{"compound": "Mo4GaSe8 (molybdenum gallium selenide)", "space_group": "F-43m", "system": "(001) slab, 15.2 Å film", "method": "r2SCAN meta-GGA", "remark": "doubtful", "workfunction [eV]": 5.08}
{"compound": "BiSbSeTe2", "space_group": "C2/m", "system": "sheet, 1 layer", "method": "PBE+D3", "remark": "doubtful: it includes the strain energy of another functional's geometry", "formation energy per atom [eV per atom]": -0.18}
{"compound": "Sb4Se3Te3", "space_group": "C2/m", "system": "sheet, 2 layers", "method": "HSE06 hybrid DFT", "calculated lowest direct band-gap energy E_dir [eV]": 0.627}
{"compound": "CuSnO2 (copper tin oxide)", "space_group": "P4mm", "system": "freestanding sheet, 1 layer", "method": "PBE+D3(BJ)", "workfunction [eV]": 5.06}
{"compound": "(110) C1b MnPtSb surface", "system": "6.5 Å film", "method": "DFT (PBE)", "workfunction [eV]": 4.44}
{"compound": "wolfram (W)", "system": "point defect Nb_W, 1 in 32", "method": "revPBE", "electronic DOS in a window of about ±0.4 eV centered on the Fermi energy [states/eV per atom]": 0.447}
{"compound": "LiLaTiO4 (lithium lanthanum titanium oxide)", "space_group": "P4/nmm", "system": "(100) slab, 5.6 Å film", "method": "HSE06+D3(BJ)-ATM", "calculated band gap [eV]": 3.30}
{"compound": "thallium lead triiodide (TlPbI3)", "space_group": "Cmcm", "system": "(110) slab, 4.4 Å film", "method": "r2SCAN meta-GGA", "electron affinity χ [eV]": 4.39}
{"compound": "zinc blende boron monophosphide", "space_group": "F-43m", "method": "HSE06 hybrid DFT", "calculated lowest direct band-gap energy E_dir [eV]": 4.372, "expt.": "BP (F-43m): smallest direct gap = 4.25 eV (film, photo- and electroreflectance)"}
{"compound": "germanium(IV) selenide (GeSe2)", "space_group": "Fdd2", "system": "point defect Sb_Ge (site 1 of 2), 16.7% Sb", "method": "WC", "calculated largest eigenvalue gap in the neighborhood of the Fermi level [eV]": 0.758, "calculated E_LUMO − E_HOMO [eV]": 0.153, "expt.": "undoped GeSe2 (amorphous, glass): optical gap = 2.24 eV (approximate)"}
{"compound": "4H-metallic silver", "method": "DFT (PBEsol)", "remark": "doubtful", "electronic DOS in a window of about ±0.4 eV centered on the Fermi energy [states/eV per atom]": 0.269}
{"compound": "Si2CO6", "space_group": "C2", "system": "point defect N_C, 1 in 4", "method": "DFT-LDA", "remark": "doubtful", "total spin moment per cell [μB]": 1}
{"compound": "Ge5SnN8", "space_group": "Pm", "system": "neutral N vacancy (site 5 of 8), 28-atom cell, from the pure elements", "method": "PET-OMat-S+D3(BJ) (machine-learned potential)", "defect formation energy [eV]": 0.98}
{"compound": "(001) rock salt scandium(III) nitride surface", "space_group": "Fm-3m", "system": "6.7 Å film", "method": "PW91", "remark": "doubtful: it includes the strain energy of another functional's geometry", "surface energy γ [J/m2]": 1.15}
{"compound": "PdTaNbS6 (palladium tantalum niobium sulfide)", "space_group": "Cm", "method": "PBE+D3(BJ)", "electronic DOS in a window of about ±0.4 eV centered on the Fermi energy [states/eV per atom]": 0.161}
{"compound": "Nb5C2N3", "space_group": "P-6m2", "system": "point defect B_C, 1 in 8", "method": "r2SCAN meta-GGA", "substitution energy [eV]": 1.46}
{"compound": "ordered CsHf0.5Ti0.5Br3", "space_group": "P-3m1", "method": "DFT (PBEsol)", "mean atomic volume [Å³ per atom]": 30.7}
{"compound": "WMo2C3 (tungsten molybdenum carbide)", "space_group": "P-6m2", "system": "point defect N_i^×, 24-atom cell", "method": "r2SCAN meta-GGA", "greatest distance moved by any host atom [angstrom]": 0.568}
{"compound": "NbW2MoS8", "space_group": "P3m1", "system": "neutral Nb-on-W antisite (site 1 of 2), 36-atom cell", "method": "rev-vdW-DF2", "remark": "doubtful", "electronic DOS in a window of about ±0.4 eV centered on the Fermi energy [states/eV per atom]": 0.263}
{"compound": "(11-20) ordered Cd0.5Hg0.5S0.5Te0.5 surface", "space_group": "R3m", "system": "6.7 Å film", "method": "HSE06+D3(BJ)-ATM", "ionization energy [eV]": 5.93}
{"compound": "cadmium diphosphide (CdP2)", "space_group": "I4_122", "method": "PET-OMAD-S (machine-learned potential)", "formation energy per atom [eV per atom]": -0.11}
{"compound": "ordered Si0.5Sn0.5", "space_group": "Pmma", "method": "DFT (PBE)", "mean atomic volume [Å³ per atom]": 27.7}
{"compound": "InSe", "space_group": "R3m", "method": "SevenNet-l3i5+D3(BJ) (machine-learned potential)", "mean atomic volume [Å³ per atom]": 29.8}
{"compound": "InSbSe3", "system": "freestanding sheet", "method": "HSE06 hybrid DFT", "remark": "doubtful", "ionization energy [eV]": 6.21}